Simulation summary

At the DFT (PBEsol) level, TiGeO₄ [I4̄m2] (under biaxial strain of -2.4% in the (110) plane) (remark: without LO-TO splitting) shows a highest phonon wavenumber at q = 0 (without LO–TO splitting) of 759 cm⁻¹. At the r2SCAN+rVV10 level, Pb4Ta2O9 [P63/m] shows a formation energy from the elements of -2.1 eV per atom. According to DFT (PBEsol), Cs₂Cd₂BrCl₅ [Cm] (remark: without LO-TO splitting) has a highest phonon wavenumber at q = 0 (without LO–TO splitting) of 232 cm⁻¹. According to DFT (r2SCAN), BaTiWO₆ [P312] (remark: doubtful) has a m_e* of 2.30 m_0. At the vdW-DF-cx level, Ca₂Sb [P4/nmm] shows a mean density of states in a window of roughly ±0.2 eV centred on E_F of 1.095 states/eV per atom. According to MACE-MPA-0 (machine-learned potential), Ag2ZnGeTe4 [I-4] (+3.6% shear strain between [100] and [001]) (remark: without LO-TO splitting) has a highest phonon wavenumber at q = 0 (without LO–TO splitting) of 185 cm⁻¹. According to rVV10, antiperovskite Co₄N (under biaxial strain of +0.8% in the (001) plane) has an atomic volume of 11 Å3/atom. According to DFT (PBEsol), Sr₂N₂Cl [C2/c] (under biaxial strain of -3% in the (001) plane) has an atomic volume of 18 Å3/atom. According to hybrid DFT (HSE06), KBr₂ [R3̄m] has a computed minimum vertical band gap of 2.788 eV. According to DFT (LDA), KHg2AlS4 [I222] (at 0.5 GPa) has an atomic volume of 23 Å3/atom. At the hybrid DFT (HSE06) level, ZrV2TaN4 [P2/m] (remark: doubtful: it includes the strain energy of another functional's geometry) shows a formation energy from the elements of -1.4 eV per atom. According to HSE03, GeSn6C [P3m1] (+1.2% biaxial strain in the (0001) plane) has a computed E_gap of 0.0 eV. At the hybrid DFT (HSE06) level, MgCu₂SiSe₃Te [Cm] shows an atomic volume of 24 Å3/atom. In experiments on unstrained HfS2 (1T, P-3m1), the highest zone-centre phonon is 337.4 cm⁻¹ (single crystal, 300 K, Raman scattering). According to rVV10, 1T-HfS2 [P-3m1] (+4.5% shear strain between [1-100] and [11-20]) (remark: without LO-TO splitting) has a highest phonon wavenumber at q = 0 (without LO–TO splitting) of 324 cm⁻¹. According to DFT (PBEsol), Ba₄ZnAl [P4/mmm] has a (ρλ)_c of 57.22 10⁻¹⁶ Ω m², a Voigt-Reuss-Hill Poisson ratio ν_VRH of 0.213, a polycrystalline longitudinal sound velocity of 2.638 km/s, a transverse elastic wave velocity in the polycrystal of 1.592 km/s and an elastic Debye temperature θ_D of 151.8 K. According to PBEsol+SOC, LiFeO₃ [R3̄] has a magnetic moment of 0.0 μB per atom. At the TM level, CaCu₂P [I4̄m2] shows a formation energy from the elements of -0.3 eV per atom. According to rVV10, ZnAsS3 [C2/m] (+1.5% biaxial strain in the (001) plane) has a strain energy of 3.826 meV atom⁻¹ and a mean in-plane stress (negative in compression) of 1.843 GPa. At the rVV10 level, TiPtSSe₃ [P3m1] (remark: without LO-TO splitting) shows a highest phonon wavenumber at q = 0 (without LO–TO splitting) of 305 cm⁻¹. At the GFN1-xTB (tight binding) level, CSi₇ [R3] shows a mean density of states in a window of roughly ±0.2 eV centred on E_F of 0.140 states/eV per atom. At the DFT (r2SCAN) level, SrCo2Ga2 [I4/mmm] shows a lowest optical phonon frequency at Γ (imaginary shown as negative) of 105.2 cm⁻¹. At the PET-OMat-S (machine-learned potential) level, FeMo₅Ge₂ [P4̄m2] shows a formation energy from the elements of -0.1 eV per atom. According to DFT (r2SCAN), Ba₃In₂As₃P [C2] has an atomic volume of 32 Å3/atom. According to PET-OMat-S (machine-learned potential), Be₂Zn₄Se₂TeS₃ [Cm] has a Hill shear modulus of 34.01 GPa, an E_VRH of 86.61 GPa, a highest Gamma-point phonon wavenumber of the calculated cell of 514.8 cm⁻¹, a mixing energy relative to BeZn₂SeTe₂ and BeZn₂SeS₂ in the P3m1 structure of 3.792 meV atom⁻¹, a Voigt-Reuss-Hill Poisson ratio ν_VRH of 0.273 and a polycrystalline longitudinal sound velocity of 4.967 km/s.